DFT results

chalcostibite CuS$_{2}$Sb [Pnma, No. 62]
functional: HSE06+D3
unit-cell parameter a: 6.031 Å
lattice parameter b: 3.767 Å
c-axis lattice parameter: 14.38 Å
density: 5.071 g/cc
average nearest-neighbour interatomic distance: 2.338 Å
experiment: a = 6.016, b = 3.797, c = 14.499 Å (diffraction, on the paper's own axes), density 4.95 g/cm³ (chalcostibite)

Al$_{5}$As$_{4}$B$_{2}$Bi$_{3}$ [R3m, No. 160]
functional: r2SCAN
unit-cell parameter a: 4.046 Å
c-axis lattice parameter: 70.48 Å
density: 5.399 g/cc
average nearest-neighbour interatomic distance: 2.431 Å
distance from boron to the closest atom in its first coordination shell: 2.368 Å
maximum first-shell bond length around boron: 2.460 Å

WMoS4, sheet
functional: r2SCAN
unit-cell parameter a: 5.515 Å
lattice parameter b: 6.369 Å
average nearest-neighbour interatomic distance: 2.405 Å
geometric thickness (center to center of the outermost atoms): 3.113 Å

Al$_{3}$Ni [Pmmm, No. 47]
functional: r2SCAN
unit-cell parameter a: 2.765 Å
lattice parameter b: 3.628 Å
c-axis lattice parameter: 5.482 Å
density: 4.216 g/cc
average nearest-neighbour interatomic distance: 2.611 Å
distance from nickel to the closest atom in its first coordination shell: 2.615 Å
experiment: Al3Ni (ε, Pnma): density 3.95 g/cm³

MoTiV$_{4}$ [F$\bar{4}$3m, No. 216]
functional: r2SCAN
unit-cell parameter a: 7.009 Å
density: 6.704 g/cc
average nearest-neighbour interatomic distance: 2.617 Å

Rh3NiGa2 [P-3m1], -1% uniaxial strain along [1-100]
functional: r2SCAN
unit-cell parameter a: 4.181 Å
c-axis lattice parameter: 5.167 Å
density: 10.68 g/cc
average nearest-neighbour interatomic distance: 2.545 Å
distance from rhodium to the closest atom in its first coordination shell: 2.530 Å
maximum first-shell bond length around rhodium: 3.006 Å

AuCdY$_{4}$Zn$_{2}$ [Pmm2, No. 25], (100) plane strained biaxially by +1.5%
functional: r2SCAN
unit-cell parameter a: 3.569 Å
lattice parameter b: 5.180 Å
c-axis lattice parameter: 10.33 Å
density: 6.918 g/cc
average nearest-neighbour interatomic distance: 3.096 Å
distance from gold to the closest atom in its first coordination shell: 3.107 Å

Cl$_{5}$CuFr$_{2}$ [P4/mmm, No. 123], (001) plane strained biaxially by +0.75%
functional: r2SCAN
unit-cell parameter a: 7.356 Å
c-axis lattice parameter: 5.128 Å
density: 4.111 g/cc
average nearest-neighbour interatomic distance: 2.668 Å
distance from chlorine to the closest atom in its first coordination shell: 2.289 Å
maximum first-shell bond length around chlorine: 2.564 Å

8H-ZnS [P63mc]
functional: HSE06
unit-cell parameter a: 3.833 Å
c-axis lattice parameter: 25.07 Å
density: 4.058 g/cc
average nearest-neighbour interatomic distance: 2.348 Å
distance from zinc to the closest atom in its first coordination shell: 2.347 Å
maximum first-shell bond length around zinc: 2.352 Å
experiment: a = 3.82, c = 24.96 Å (8H); ZnS (phase not stated): density 4.1 g/cm³ (Ag-activated, small amount)

FeLa$_{2}$O$_{5}$Sr [I4/mcm, No. 140]
functional: PBE+U
unit-cell parameter a: 6.875 Å
c-axis lattice parameter: 11.75 Å

BaTl2Se2O8 [R-3m]
functional: HSE06
unit-cell parameter a: 5.929 Å
c-axis lattice parameter: 22.81 Å
density: 5.969 g/cc
average nearest-neighbour interatomic distance: 1.903 Å
distance from oxygen to the closest atom in its first coordination shell: 1.639 Å
maximum first-shell bond length around oxygen: 1.642 Å

GaNiZr$_{4}$ [P4/mcc, No. 124], at a pressure of 3 GPa
functional: r2SCAN
unit-cell parameter a: 6.574 Å
c-axis lattice parameter: 5.258 Å
density: 7.209 g/cc
average nearest-neighbour interatomic distance: 2.707 Å
distance from nickel to the closest atom in its first coordination shell: 2.629 Å
maximum first-shell bond length around nickel: 2.745 Å

Hf4Ru3Zn [P4/mmm], at 6 GPa
functional: r2SCAN
unit-cell parameter a: 3.205 Å
c-axis lattice parameter: 12.88 Å
density: 13.59 g/cc
average nearest-neighbour interatomic distance: 2.772 Å
distance from ruthenium to the closest atom in its first coordination shell: 2.764 Å
maximum first-shell bond length around ruthenium: 2.783 Å

monoclinic NaNiO$_{2}$, (001) plane strained biaxially by +1.5%
functional: r2SCAN
unit-cell parameter a: 5.405 Å
lattice parameter b: 2.871 Å
c-axis lattice parameter: 5.511 Å
density: 4.744 g/cc
average nearest-neighbour interatomic distance: 2.012 Å
distance from sodium to the closest atom in its first coordination shell: 2.316 Å
experiment: NaNiO2 (C2/m): a = 5.321, b = 2.844, c = 5.582 Å (powder diffraction, on the paper's own axes); unstrained NaNiO2 (monoclinic low-temperature form, C2/m): density 4.72 g/cm³

Co$_{2}$CuO$_{4}$Pt [P2/c, No. 13], at a pressure of 4 GPa
functional: r2SCAN
unit-cell parameter a: 6.055 Å
lattice parameter b: 5.590 Å
c-axis lattice parameter: 4.845 Å
density: 9.252 g/cc
average nearest-neighbour interatomic distance: 1.896 Å
distance from copper to the closest atom in its first coordination shell: 1.913 Å

Sc$_{2}$Zn [I4/mmm, No. 139]
functional: r2SCAN
unit-cell parameter a: 3.295 Å
c-axis lattice parameter: 11.56 Å
density: 4.109 g/cc
average nearest-neighbour interatomic distance: 2.872 Å

AuCuPd$_{6}$ [P4/mmm, No. 123]
functional: r2SCAN
unit-cell parameter a: 3.905 Å
c-axis lattice parameter: 7.781 Å
density: 12.58 g/cc
average nearest-neighbour interatomic distance: 2.715 Å
distance from copper to the closest atom in its first coordination shell: 2.699 Å
maximum first-shell bond length around copper: 2.761 Å

MgHg3Se3Te [P3m1], -3% biaxial strain in the (11-20) plane
functional: r2SCAN
unit-cell parameter a: 4.353 Å
c-axis lattice parameter: 13.94 Å
density: 6.971 g/cc
average nearest-neighbour interatomic distance: 2.638 Å
distance from tellurium to the closest atom in its first coordination shell: 2.761 Å
maximum first-shell bond length around tellurium: 2.814 Å

CF5NS2 [P-1]
functional: HSE06+D3
remark: doubtful: two programs disagree under rev-vdW-DF2
unit-cell parameter a: 4.842 Å
lattice parameter b: 7.318 Å
c-axis lattice parameter: 7.945 Å
experiment: a = 4.851, b = 7.407, c = 7.946 Å (single crystal, low-temperature single-crystal X-ray diffraction, on the paper's own axes)

N$_{4}$S$_{3}$SeSr$_{10}$ [P1, No. 1], (010) plane strained biaxially by -1%
functional: HSE06
unit-cell parameter a: 7.349 Å
lattice parameter b: 7.456 Å
c-axis lattice parameter: 9.370 Å
density: 4.082 g/cc
average nearest-neighbour interatomic distance: 2.635 Å
distance from sulfur to the closest atom in its first coordination shell: 2.942 Å

O$_{7}$P$_{2}$Si [P6$_{3}$/m, No. 176]
functional: r2SCAN
unit-cell parameter a: 4.717 Å
c-axis lattice parameter: 12.01 Å
density: 2.901 g/cc
experiment: O7P2Si (AIII, monoclinic, P21/c): density 3.046 g/cm³ (single crystal, X-ray density, X-ray diffraction)

AlB4N5 [I-4]
functional: PBEsol
unit-cell parameter a: 5.937 Å
c-axis lattice parameter: 3.790 Å
density: 3.487 g/cc
average nearest-neighbour interatomic distance: 1.596 Å

Ag2ZnSiS4 [Pc], at 1.5 GPa
functional: HSE06
unit-cell parameter a: 6.399 Å
lattice parameter b: 6.543 Å
c-axis lattice parameter: 10.12 Å
density: 4.401 g/cc
average nearest-neighbour interatomic distance: 2.248 Å
distance from zinc to the closest atom in its first coordination shell: 2.325 Å
experiment: Ag2ZnSiS4 (monoclinic, Pc) at ambient pressure: density 4.366 g/cm³ (calculated from X-ray cell)

BP [P6$_{3}$/mmc, No. 194], (0001) plane strained biaxially by -0.75%
functional: r²SCAN+rVV10
unit-cell parameter a: 3.175 Å
c-axis lattice parameter: 7.901 Å
density: 2.011 g/cc
average nearest-neighbour interatomic distance: 1.833 Å
distance from phosphorus to the closest atom in its first coordination shell: 1.833 Å
maximum first-shell bond length around phosphorus: 1.833 Å
experiment: unstrained BP (sphalerite, F-43m): density 2.97 g/cm³ (theoretical (X-ray) density)